Simulation summary

ordered ZnS$_{0.625}$Se$_{0.375}$ in P3m1, -2% biaxial strain parallel to (0001) / PET-MAD-S 1.6 (machine-learned potential) / energy relative to the unstrained cell: 7.615 meV/atom / mean in-plane stress, positive in tension: -3.019 GPa
Co$_7$Pr$_2$BP$_2$ in P6/mmm / PBE / energy of formation: -0.46 eV per atom
AuPt in R$\bar{3}$m / MACE-MPA-0 (machine-learned potential) / elastic constant C44: 25.59 GPa
SnCuNaN$_2$ in P$\bar{4}$m2 / PET-MAD-S 1.6 (machine-learned potential) / bulk modulus: 70 GPa
zinkosite (zinc(II) sulfate) / mBJ / computed smallest direct gap: 6.583 eV
MoHfSr$_3$O$_7$ in I4mm / PBE / density of states within about 0.4 eV of the Fermi level: 0.241 states/eV per atom / spin polarisation near the Fermi level: 2.28 %
As2Sb2SeTe5 in Cm / PBEsol / mean distance from the As site to its 6 nearest neighbours: 2.922 Å
SnHfSi2O8 in P2/m, Pm order with 67% unlike pairs / r2SCAN (remark: doubtful: a label or description may not fit the structure that was computed) / energy relative to the Pm order with 22% unlike pairs: -2.204 meV/atom
ReW$_3$ in P2/m / PBEsol / computed band gap: 0.00 eV [experiment: ReW3 (A15, Pm-3n): band gap 0 eV (a metal, no gap)]
SnIn$_5$AgCu in P4mm / SevenNet-0 (machine-learned potential) / volume: 23.7 Å³ per atom
AlCu in R$\bar{3}$m / SevenNet-0 (machine-learned potential) / shear modulus (Hill average): 31.36 GPa / Young's modulus (Hill average): 85.87 GPa / elastic constant C11: 124.3 GPa / elastic constant C12: 81.55 GPa / elastic constant C13: 95.82 GPa / elastic constant C33: 247.0 GPa [experiment: AlCu (body-centred orthorhombic): Young's modulus 138 GPa]
InGaSb2 in Pmc21 / PBE (remark: without LO-TO splitting) / top optical phonon: 200 cm⁻¹
InBiSb$_2$Te$_6$ in R3m, at 2 GPa / PBE+D3(BJ) / lattice constant a: 4.249 Å / lattice constant c: 58.12 Å / density: 7.305 g/cm³ / mean distance to the nearest neighbour: 2.998 Å
NbNaS$_2$ in P6$_3$/mmc / HSE06@PBE / computed smallest direct gap: 1.852 eV
Mo$_2$SSe$_2$Te in Cm, ε = +2.4% along [001], all other strain components zero / r²SCAN+D3(BJ) / mean distance to the nearest neighbour: 2.526 Å / shortest distance from Te to its first shell of neighbours: 2.695 Å / longest distance from Te to its first shell of neighbours: 2.712 Å
rutile GeO2 in P42/mnm / PET-OMAD-S (machine-learned potential) / volume: 9.4 Å³ per atom [experiment: volume 9.20 Å³/atom (diffraction)]